DFT results

[SevenNet-l3i5+D3(BJ) (machine-learned potential)] tetradymite-type Sb2SeTe2, [11-20]–[0001] shear strain: +2.25%: energy relative to the unstrained structure = 1.073 meV/atom, shearing stress = 0.517 GPa
[LDA] LiGaSSe, 2D sheet: D(E) averaged from about 0.2 eV below to about 0.2 eV above EF = 1.312 states/eV per atom
[PET-MAD-S 1.6 (machine-learned potential)] Zn4SSeTe2 (space group Cm) (remark: without LO-TO splitting): highest-frequency Γ mode without LO–TO splitting = 293 cm-1
[GGA-PBE] Cs2BrI (space group P4/mmm), -0.5% biaxial strain in the (001) plane: lattice parameter a = 4.500 Å, c = 9.082 Å, crystal density = 4.267 g/cm³, mean nearest-neighbour (NN) spacing = 3.878 Å, d_min(Br–first shell) = 3.846 Å, maximum first-shell bond length around bromine = 3.846 Å
[PBE+U] YFeNb2O8 (space group P2/c): mean atomic volume = 12 Å3/atom
[GGA-PBEsol] HgBe3S3Se (space group P3m1): mh* (harmonic average over directions) = 0.608 m0, polycrystalline shear modulus in the Voigt-Reuss-Hill approximation = 41.68 GPa, Young's modulus (Voigt–Reuss–Hill average) = 106.2 GPa, elastic tensor component C11 = 125.1 GPa, elastic tensor component C12 = 47.36 GPa
[BLYP] Cd3MgS4 (space group Cmmm) (remark: doubtful: the gap is so narrow that the bands may be crossed or inverted): theoretical band gap Eg = 0.1 eV
[GGA-PBEsol] Ru2NiAg (space group R-3m): resistivity–mean free path product in the basal plane = 4.864 10⁻¹⁶ Ω m², ρ0λ along c = 9.202 10⁻¹⁶ Ω m²
[HSE06@PBE] InGaAlN3 (space group P3m1), -2.4% uniaxial strain along [0001]: theoretical Eg (direct) = 2.102 eV
[GGA-PBEsol] TiCrC2 (space group R-3m), -1.6% biaxial strain in the (0001) plane: perpendicular strain ε⊥ along the (0001) normal = 0.993 %
[GGA-PBE] ZnSn3Te4 (space group Pm-3m): polycrystalline shear modulus in the Voigt-Reuss-Hill approximation = 24.78 GPa, Young's modulus (Voigt–Reuss–Hill average) = 62.15 GPa, elastic tensor component C11 = 109.8 GPa, elastic tensor component C12 = 8.21 GPa, elastic tensor component C44 = 14.63 GPa, ν (Hill average) = 0.254
[PET-OMat-S (machine-learned potential)] thortveitite-type Mg2As2O7 (space group C2/m), +1.5% biaxial strain in the (010) plane (remark: without LO-TO splitting): highest-frequency Γ mode without LO–TO splitting = 928 cm-1; vs expt.: unstrained Mg2As2O7 (C2/m): highest zone-centre phonon = 1006 cm⁻¹ (powder, highest infrared absorption maximum)
[PBEsol0] HfTiO4 (space group I-4m2), (001) biaxial strain, ε = +2.4%: theoretical band gap Eg = 4.3 eV; vs expt.: HfTiO4 (orthorhombic, Pbcn): optical gap = 3.42 eV (film, as deposited, indirect allowed transition, XPS Hf:Ti 0.48:0.52, optical absorption)
[r²SCAN] Hf3GeO8 (space group Cmmm): formation energy = -3.1 eV per atom
[GGA-PBEsol] GeIn2S2Te2, sheet: mean nearest-neighbour (NN) spacing = 2.711 Å, z_max − z_min of the atomic positions = 9.865 Å, lattice parameter a = 3.950 Å, mean distance d_avg of the 6 nearest atoms from the In site = 2.778 Å
[optB88-vdW] ZrNbN2 (space group I4_1/amd), (001) biaxial strain, ε = +1%: theoretical band gap Eg = 0.0 eV
[GGA-PBEsol] CuAl (space group Pm-3m) (remark: without LO-TO splitting): highest-frequency Γ mode without LO–TO splitting = 254 cm-1
[GGA-PBE] Zn8S2Se3Te3 (space group Pm), -4.5% biaxial (001) strain at constant perpendicular cell length: mh* (harmonic average over directions) = 0.263 m0, energy relative to the unstrained structure = 45.08 meV/atom, average in-plane stress (σxx + σyy)/2 (tensile > 0) = -6.968 GPa
[GGA-PBEsol] TaTi3Si4 (space group Pmmm): D(E) averaged from about 0.2 eV below to about 0.2 eV above EF = 0.581 states/eV per atom
[PET-OMat-S (machine-learned potential)] bcc Fe (space group Im-3m): aggregate compressional wave velocity VP = 5.326 km s⁻¹, vt (polycrystal) = 3.162 km s⁻¹, Debye characteristic temperature from elastic data = 463.3 K; vs expt.: longitudinal speed of sound = 5.85 km/s (polycrystal, 293 K), transverse speed of sound = 3240 m/s, or 3.24 km/s (298 K, Armco iron), Debye temperature = 453 K (calorimetric, heat capacity Debye fit)
[PBE0] RbKBrI (space group P4/mmm), (001) biaxial strain, ε = +3.6%: theoretical Eg (direct) = 5.573 eV
[GGA-PBEsol] TaNb3C4 (space group Pmm2): mean atomic volume = 11 Å3/atom
[GGA-PBE] Co4N (space group Pm-3m), [001]–[110] shear strain: +2.25%: net spin moment = 1.3 μB/atom
[GGA-PBEsol] Co2FeTl (space group Fm-3m), cell parameters taken from Co2FeAl: maximum site-projected spin moment = 2.678 Bohr magnetons